rhombohedral B1 Ga1 In3 Sb5 (R3m) by PET-OMat-S (machine-learned potential) => volume 31.4 Å³ per atom
ScCr2AlO6 (R3), +1.6% uniaxial strain along [0001] by r²SCAN => volume 9.9 Å³ per atom
hexagonal Mg-Sc-Au compound MgScAu (P6̄2m) by r²SCAN+SOC => volume 19.9 Å³ per atom
monoclinic C₂H₅N₃O₃ (Cc), at 4 GPa by PET-OMAD-S+D3(BJ) (machine-learned potential) => volume 6.9 Å³ per atom; vs measured: C2H5N3O3 (Cc) at ambient pressure: volume 8.42 Å³/atom (77 K, diffraction)
AgAu4PdSn2 (Pm) by r²SCAN => volume 18.7 Å³ per atom
orthorhombic strontium zirconate (SrZrO₃) (Cmcm) by rigid-ion Morse (force field) => volume 14.1 Å³ per atom; vs measured: SrZrO3 (Pnma): volume 13.79 Å³/atom (diffraction)
cubic Rb₂TaBr₆ (rubidium tantalum bromide) (Fm3̄m) by r²SCAN => volume 33.2 Å³ per atom
wurtzite zinc selenide, +3% uniaxial strain along [11-20] by Stillinger-Weber (force field) => volume 23.0 Å³ per atom; vs measured: unstrained ZnSe (P63mc): volume 22.39 Å³/atom (diffraction)
monoclinic C₂H₆Cd (P2₁/c) by r²SCAN+D4+SOC => volume 10.1 Å³ per atom; vs measured: volume 11.16 Å³/atom (150 K, diffraction)
YSbCu2Te4 (P2/m) by MACE-MPA-0+D3(BJ) (machine-learned potential) => volume 26.9 Å³ per atom
tetragonal SrPbMo₂O₈ (strontium lead molybdenum oxide) (I4̄), +0.8% uniaxial strain along [001] by PBEsol => volume 14.6 Å³ per atom
trigonal Sc₂In₃AlN₆ (scandium indium aluminum nitride) (P3m1), +3.6% biaxial strain in the (0001) plane by PBEsol => volume 12.0 Å³ per atom